DFT results

PBE gives Ni2LuSi2 (I4/mmm, no. 139) a ρλ along the c-axis of 7.034 10⁻¹⁶ Ω m².
PET-MAD-S 1.6 (machine-learned potential) predicts that Mg4SeTe3 (P3m1, no. 156) (-1.5% biaxial strain in the (0001) plane, other dimensions held) has a total energy per atom referenced to zero strain of 3.915 meV per atom and a mean in-plane stress (negative in compression) of -1.366 GPa.
HSE06@PBE predicts that cubic PbZrO3 (Pm-3m) (at 2 GPa) has a calculated direct gap E_g,dir of 3.496 eV.
PBEsol+D3 gives HgZn2SeTe2 (I-4m2, no. 119) (on the lattice of Cd2HgSeTe2) a single-crystal elastic constant C44 of 21.41 GPa, a Poisson's ratio (Voigt–Reuss–Hill average) of 0.238, a polycrystalline longitudinal sound velocity of 2.898 km s⁻¹, a polycrystalline transverse sound velocity of 1.699 km s⁻¹ and a θ_D from the mean sound velocity of 176.9 K.
WC predicts that vanadium nitride (VN) (P63mc, no. 186) (on the lattice of AlN) has an electronic DOS in a window of about ±0.2 eV centered on the Fermi energy of 0.818 states/eV per atom and an average Fermi velocity of 3.174 10⁵ m/s.
PBE+D3(BJ) predicts that In8Te2Se3S3 (Pm, no. 6) has an enthalpy of formation of -0.46 eV/atom.
Experiment gives Li2O (antifluorite, Fm-3m) a highest zone-centre phonon of 520 cm⁻¹ (powder, Raman spectroscopy). PBEsol predicts that lithium oxide (Li2O) (Pn-3m, no. 224) (remark: without LO-TO splitting) has a highest phonon wavenumber at q = 0 (without LO–TO splitting) of 754 cm^-1.
PBE gives Al2Zn (P-3m1, no. 164) a length of lattice vector a of 2.826 Å, an average distance from each atom to its closest neighbor of 2.826 Å and a shortest Zn–X distance (X in the first shell) of 2.826 Å.